W3Ti (space group Pm-3n, no. 223) by r2SCAN (remark: without LO-TO splitting) => highest zone-center phonon frequency 291 cm⁻¹
InVO4 (space group F-43m, no. 216) by PBEsol+U (remark: without LO-TO splitting) => highest zone-center phonon frequency 978 cm⁻¹ [experimental value: InVO4 (Cmcm): highest zone-centre phonon = 918 cm⁻¹ (Raman)]
Sn3Si4C3 (space group R3m), +1% biaxial strain in the (0001) plane by PET-OMat-S (machine-learned potential) (remark: without LO-TO splitting) => highest zone-center phonon frequency 821 cm⁻¹
ZnPd2Cu (space group Fm-3m, no. 225), (110) plane strained biaxially by +1.6%, remaining dimensions unchanged by PBEsol (remark: without LO-TO splitting) => highest zone-center phonon frequency 210 cm⁻¹
MgCd2S3 (space group P-3m1, no. 164) by PBEsol (remark: without LO-TO splitting) => highest zone-center phonon frequency 316 cm⁻¹
Cs2SnBrCl3I2 (space group Fmm2, no. 42), +3% biaxial strain parallel to (100) by PBEsol (remark: without LO-TO splitting) => highest zone-center phonon frequency 270 cm⁻¹
CsCdInBr2Cl4 (space group C2, no. 5), in the unit cell of CsZnInBr2Cl4 by r2SCAN (remark: without LO-TO splitting) => highest zone-center phonon frequency 270 cm⁻¹
AuPS2 (space group Pm), +2% biaxial strain in the (100) plane, other dimensions held by r2SCAN+D3(BJ) (remark: without LO-TO splitting) => highest zone-center phonon frequency 585 cm⁻¹
CsNiH (space group Cmcm), on the lattice of FrNiH by PBEsol (remark: without LO-TO splitting) => highest zone-center phonon frequency 1475 cm⁻¹
LaPtZn2 (space group R3m, no. 160) by MACE-MPA-0 (machine-learned potential) (remark: without LO-TO splitting) => highest zone-center phonon frequency 192 cm⁻¹
δ′-NbN, uniaxial [1-100] strain of -1.5% by CHGNet 0.3.0 (machine-learned potential) (remark: without LO-TO splitting) => highest zone-center phonon frequency 380 cm⁻¹
ordered In0.25Ga0.75P (space group Pm, no. 6), at a pressure of 1.5 GPa by PET-OMat-S (machine-learned potential) (remark: without LO-TO splitting) => highest zone-center phonon frequency 375 cm⁻¹
CdIn2SiN4 (space group I-42m, no. 121) by r2SCAN (remark: without LO-TO splitting) => highest zone-center phonon frequency 790 cm⁻¹
ordered Hf0.5Zr0.5CoAs (space group P-4m2, no. 115) by HSE06 (remark: without LO-TO splitting) => highest zone-center phonon frequency 276 cm⁻¹
Ta3Mn2 (space group R-3m, no. 166) by HSE06 (remark: without LO-TO splitting) => highest zone-center phonon frequency 290 cm⁻¹
InZn2 (space group C2/m, no. 12) by PBEsol (remark: without LO-TO splitting) => highest zone-center phonon frequency 142 cm⁻¹